Computed values

| Crystal | Space group | measured | Theory | Result |
|---|---|---|---|---|
| Mo1 N2 Ta1 | P-6, No. 174 | - | RPBE | mean density of states in a window of roughly ±0.4 eV centred on EF 0.457 states/eV per atom |
| fcc Ag | - | volume 17.06 Å³/atom (diffraction) | DFT-PBEsol | mean atomic volume 17 Å3/atom |
| Co1 Fe3 Pt3 | Cm, No. 8 | - | EAM (force field) | frequency of the lowest Γ-point optical mode (negative values denote imaginary frequencies) 76.57 1/cm |
| Fe1 Ru1 | Pm-3m, No. 221 | - | SCAN | magnetization M 1.8 μB/atom |